Computed values

Calculations on rock-salt vanadium mononitride [No. 225] with BLYP (remark: in its own antiferromagnetic order) yield a magnetization M of 0.00 μB/atom.
As measured, Ni2MnSn (Fm-3m) has a saturation moment per atom of 1.012 μB (saturation magnetisation). With LAK, we obtain for Heusler Ni2MnSn [Fm-3m] a magnetization M of 1.23 μB/atom.
With r2SCAN+D4, we obtain for uranium tetraboride (UB4) [No. 127] (remark: in its own antiferromagnetic order) a magnetization M of 0.00 μB/atom.
Measurements on YTiO3 (Pnma) find a saturation moment per atom of 0.16 μB (orthorhombic GdFeO3-type perovskite, single crystal, magnetometry). With PBE+D3, we obtain for orthorhombic YTiO3 a magnetization M of 0.20 μB/atom.
With r2SCANh, we obtain for hexagonal vanadium disilicide a magnetization M of 0.14 μB/atom.
Calculations on B2 HfCo [No. 221] with HSEsol yield a magnetization M of 0.49 μB/atom.
In the lab, CrCl3 (rhombohedral low-temperature phase, R-3) shows a saturation moment per atom of 0.75 μB (in a saturating field, 2 K, magnetization). Calculations on chromium trichloride (CrCl3) [No. 12] with vdW-DF-cx yield a magnetization M of 0.75 μB/atom.
With RPBE, we obtain for K2EuSiSe5 [No. 14] a magnetization M of 0.78 μB/atom.
Calculations on B1 niobium(IV) carbide with revPBE yield a magnetization M of 0.00 μB/atom.
Calculations on A15 V3Si [Pm-3n] with DFT-r2SCAN yield a magnetization M of 0.18 μB/atom.
Calculations on Mn3B4 [No. 71] with r2SCANh yield a magnetization M of 1.12 μB/atom.
Calculations on pyrite iron disulphide [No. 205] with r2SCAN+rVV10 yield a magnetization M of 0.00 μB/atom.
Calculations on CeMoO4Cl [No. 7] with DFT-r2SCAN (remark: in its own antiferromagnetic order) yield a magnetization M of 0.00 μB/atom.
Experimentally, Rh2MnSn (Fm-3m) has a saturation moment per atom of 0.775 μB (L2_1). Calculations on L21 Rh2MnSn with r2SCAN+D3 yield a magnetization M of 1.25 μB/atom.
Calculations on monoclinic TaNi3 with PBE0 yield a magnetization M of 0.00 μB/atom.
With vdW-DF-cx, we obtain for VAu2 [Cmcm] (remark: in its own antiferromagnetic order) a magnetization M of 0.00 μB/atom.
Calculations on spinel tricobalt tetraoxide with PBE0 (remark: in its own antiferromagnetic order) yield a magnetization M of 0.00 μB/atom.
With DFT-r2SCAN, we obtain for nickel sulphate (NiSO4) [No. 63] (remark: in its own antiferromagnetic order) a magnetization M of 0.00 μB/atom.
Experimentally, FeBr2 (P-3m1) has a saturation moment per atom of 1.416 μB (in a saturating field, 4.2 K, magnetization above the metamagnetic transition at 3.15 T). Calculations on ferrous bromide (FeBr2) [No. 164] with DFT (LDA) (remark: in its own antiferromagnetic order) yield a magnetization M of 0.00 μB/atom.
In the lab, CdCr2Se4 (Fd-3m) shows a saturation moment per atom of 0.8443 μB (single crystal, 4.5 K, dc saturation magnetization at 60 kOe). Calculations on spinel CdCr2Se4 [Fd-3m] with B3LYP yield a magnetization M of 0.86 μB/atom.
Calculations on LaOs2 [P63/mmc] with r2SCAN0 yield a magnetization M of 0.00 μB/atom.
With LAK, we obtain for CeSn3 [No. 221] (remark: in its own antiferromagnetic order) a magnetization M of 0.00 μB/atom.
Calculations on beta-MnS [F-43m] with rVV10 (remark: in its own antiferromagnetic order) yield a magnetization M of 0.00 μB/atom.
Calculations on hercynite (iron(II) aluminate) with LAK (remark: in its own antiferromagnetic order) yield a magnetization M of 0.00 μB/atom.